{"compound": "sodium platinum oxide Na2PtO6", "space_group": "R-3, rhombohedral", "system": "pressurized to 3 GPa", "method": "PET-OMat-S+D3(BJ) (machine-learned potential)", "cell volume per atom [Å³ per atom]": 11}
{"compound": "rutile (titanium dioxide)", "method": "TPSS", "cell volume per atom [Å³ per atom]": 11, "expt.": "volume = 10.41 Å³/atom (diffraction)"}
{"compound": "cotunnite-type magnesium hydride", "method": "PBE", "cell volume per atom [Å³ per atom]": 8, "expt.": "MgH2 (P42/mnm): volume = 10.27 Å³/atom (diffraction)"}
{"compound": "RuGe", "space_group": "Pm-3m", "system": "+2.4% uniaxial strain along [001]", "method": "PBE", "cell volume per atom [Å³ per atom]": 14}
{"compound": "potassium silver oxide KAgO", "space_group": "I4/mmm, tetragonal", "method": "PBE+D4", "cell volume per atom [Å³ per atom]": 22, "expt.": "volume = 22.40 Å³/atom (diffraction)"}
{"compound": "AlW intermetallic", "space_group": "P3m1, trigonal", "method": "r2SCAN", "cell volume per atom [Å³ per atom]": 16}
{"compound": "Cu5F3Cl2", "space_group": "R-3m, rhombohedral", "system": "pressurized to 3 GPa", "method": "MACE-MPA-0 (machine-learned potential)", "remark": "doubtful: it relaxed to a cell whose proportions differ from the given one's by over 8%", "cell volume per atom [Å³ per atom]": 13}
{"compound": "sodium silver oxide NaAgO", "space_group": "I4/mmm, tetragonal", "method": "r2SCAN", "cell volume per atom [Å³ per atom]": 17, "expt.": "volume = 17.43 Å³/atom (diffraction)"}
{"compound": "corundum-type vanadium sesquioxide", "system": "alternating spin-up and spin-down (10-10) planes", "method": "PBE", "cell volume per atom [Å³ per atom]": 10, "expt.": "V2O3 (R-3c): volume = 9.86 Å³/atom (diffraction)"}
{"compound": "perovskite-type Sc3InB", "system": "pressurized to 6 GPa", "method": "PBEsol", "cell volume per atom [Å³ per atom]": 19, "expt.": "Sc3InB (Pm-3m) at ambient pressure: volume = 18.96 Å³/atom (diffraction)"}
{"compound": "PbSi2C2Sn", "space_group": "P3m1, trigonal", "method": "SevenNet-l3i5 (machine-learned potential)", "cell volume per atom [Å³ per atom]": 18}
{"compound": "erbium cobalt manganese silicide ErCoMnSi2", "space_group": "I-4m2, tetragonal", "method": "SevenNet-0 (machine-learned potential)", "remark": "not the ground state", "cell volume per atom [Å³ per atom]": 15}
{"compound": "BaLa2HfO6", "space_group": "P21/c", "method": "MACE-MPA-0 (machine-learned potential)", "cell volume per atom [Å³ per atom]": 17}
{"compound": "tantalum molybdenum nitride TaMo2N3", "space_group": "P-3m1, trigonal", "system": "pressurized to 9 GPa", "method": "r2SCAN", "cell volume per atom [Å³ per atom]": 10}
{"compound": "TaNbRu2 intermetallic", "space_group": "I4/mmm, tetragonal", "method": "PET-MAD-S 1.6 (machine-learned potential)", "remark": "doubtful: it relaxed to a cell whose proportions differ from the given one's by over 8%", "cell volume per atom [Å³ per atom]": 16}
{"compound": "magnesium tin oxide MgSnO2", "space_group": "Imma, orthorhombic", "method": "PBE+D3(BJ)", "cell volume per atom [Å³ per atom]": 16}
{"compound": "Pd2PSb2Br", "space_group": "P2_1, monoclinic", "method": "PET-OMat-S (machine-learned potential)", "cell volume per atom [Å³ per atom]": 22}
{"compound": "cadmium mercury zinc selenide Cd3HgZn2Se6", "space_group": "P3m1, trigonal", "system": "(0001)-plane biaxial strain: -0.75%", "method": "PBE", "cell volume per atom [Å³ per atom]": 27}
{"compound": "InGaN2", "space_group": "P-4m2", "method": "SevenNet-l3i5 (machine-learned potential)", "cell volume per atom [Å³ per atom]": 14}
{"compound": "In4Ga4SSe7", "space_group": "P3m1, trigonal", "method": "PBE+D3(BJ)", "cell volume per atom [Å³ per atom]": 26}
{"compound": "TiNiAl2 intermetallic", "space_group": "I4/mmm, tetragonal", "method": "SevenNet-0 (machine-learned potential)", "cell volume per atom [Å³ per atom]": 14}
{"compound": "Sc2AsPO8", "space_group": "I-4m2, tetragonal", "system": "(001)-plane biaxial strain: +0.75%", "method": "PBEsol", "cell volume per atom [Å³ per atom]": 11}
{"compound": "antifluorite rubidium oxide", "space_group": "Fm-3m, cubic", "method": "PBE", "cell volume per atom [Å³ per atom]": 27, "expt.": "volume = 25.52 Å³/atom (diffraction)"}
{"compound": "TaNb2CN2", "space_group": "P3m1", "system": "+0.5% biaxial strain in the (0001) plane", "method": "MACE-MPA-0 (machine-learned potential)", "cell volume per atom [Å³ per atom]": 11}
{"compound": "tin (Sn)", "space_group": "P6_3/mmc, hexagonal", "method": "PBE+D3", "cell volume per atom [Å³ per atom]": 36, "expt.": "Sn (I41/amd): volume = 27.05 Å³/atom (diffraction)"}
{"compound": "hafnium titanium nitride Hf4TiN5", "space_group": "C2/m, monoclinic", "method": "PBEsol", "cell volume per atom [Å³ per atom]": 11}
{"compound": "NiZnAl2", "space_group": "P21/m", "system": "-1% biaxial strain in the (010) plane", "method": "PBE", "cell volume per atom [Å³ per atom]": 14}
{"compound": "NiAgAl2 intermetallic", "space_group": "R3m, rhombohedral", "system": "(0001)-plane biaxial strain: -1.5%", "method": "PBE", "cell volume per atom [Å³ per atom]": 15}
{"compound": "KBaTiBiO6", "space_group": "F-43m", "system": "at 12 GPa", "method": "PET-OMAD-S+D3(BJ) (machine-learned potential)", "cell volume per atom [Å³ per atom]": 12}
{"compound": "tantalum fluoride Ta2F", "space_group": "Fmmm, orthorhombic", "method": "PBE", "cell volume per atom [Å³ per atom]": 16}
{"compound": "niobium chromium selenide NbCrSe2", "space_group": "P-6m2, hexagonal", "system": "(10-10)-plane biaxial strain: -1%", "method": "MACE-MPA-0 (machine-learned potential)", "remark": "not the ground state", "cell volume per atom [Å³ per atom]": 22}
{"compound": "copper gallium tantalum oxide Cu4GaTaO8", "space_group": "I-4m2, tetragonal", "method": "PET-OMat-S (machine-learned potential)", "cell volume per atom [Å³ per atom]": 12}